Computed values

formula  space group  system  theory  V/N [Å³ per atom]  measured
Cu6TaVTe8  P-4m2  +3% biaxial strain in the (110) plane  PBEsol  26  -
AgCd2InSe4  Cm  -  AM05  28  -
Nb5Rh  C2/m  -  MACE-MPA-0 (machine-learned potential)  17  -
Sr3SiO  Imma  +0.5% biaxial strain in the (100) plane  HSE06  26  unstrained Sr3SiO (Pnma): volume 25.54 Å³/atom (diffraction)
m-ZrO2  -  -  rigid-ion Morse (force field)  12  volume 11.88 Å³/atom (diffraction)
InGa6P3As4  R3m  +2% biaxial strain in the (0001) plane  PBEsol  23  -
Mn5ZnGa4  P4/mmm  -  PBEsol  13  -
MnFe8Ni3  Pmmm  at 5 GPa  PBEsol  11  -
AuSbO2  R-3m  -1% biaxial strain in the (0001) plane  AM05  17  -
La4Pd3Rh  P-1  -2% biaxial strain in the (001) plane  PBEsol  24  -
Ti4RhCu  Cmmm  -  PBEsol  15  -
Ti5Pb  Cmmm  -  r2SCAN  18  -